Computed values

At the r2SCAN+U level, SnNi7Ba8F32 in P1, #1 (remark: the magnetic order is undecided) shows a net spin moment of 0.0 μB/atom.

At the r²SCAN level, Zn3Sr2 in Cmcm, #63 shows a net spin moment of 0.0 μB/atom.

At the r2SCAN+rVV10 level, CaSb2 in P21/m, #11 shows a net spin moment of 0.0 μB/atom.

According to B3LYP, Y4In3AlAs8O32 in I-42m, #121 has a net spin moment of 0.0 μB/atom.

At the r2SCAN+rVV10 level, SmKP2S6 in P21, #4 (remark: 4f moments left out) shows a net spin moment of 0.0 μB/atom.

At the r2SCAN+rVV10 level, RaBaO4 in Cmmm, #65 shows a net spin moment of 0.0 μB/atom.

At the r²SCAN level, Ga3Ni2La3 in Cmcm, #63 shows a net spin moment of 0.0 μB/atom.

At the r²SCAN level, CrCd12Hg11O24 in Cm, #8 (remark: the magnetic order is undecided) shows a net spin moment of 0.1 μB/atom.

According to r2SCAN+rVV10, ErAgRb2Cl6 in Fm-3m, #225 (remark: 4f moments left out) has a net spin moment of 0.0 μB/atom.

At the r²SCAN level, Nb3TiC3 in Pm-3m, #221 shows a net spin moment of 0.0 μB/atom.

According to HSE06+D3, AlInCuAgTe4 in I-4, #82 has a net spin moment of 0.0 μB/atom.

According to r²SCAN, Mn2ZnTe4 in Fd-3m, #227 has a net spin moment of 1.1 μB/atom.

According to r2SCAN+rVV10, Tb3Se4 in I-43d, #220 (remark: 4f moments left out) has a net spin moment of 0.0 μB/atom.

At the r²SCAN level, Rh2TbSi2 in I4/mmm, #139 (remark: 4f moments left out) shows a net spin moment of 0.0 μB/atom. As measured, it has a saturation moment per atom of 1.81 μB (single crystal, in a saturating field, 4.2 K, extraction magnetometry).

According to r2SCAN+U, Ti7CrF24 in P-1, #2 (remark: the magnetic order is undecided) has a net spin moment of 0.3 μB/atom.

At the r2SCAN0 level, Sc7Y8SbO24 in P-1, #2 shows a net spin moment of 0.0 μB/atom.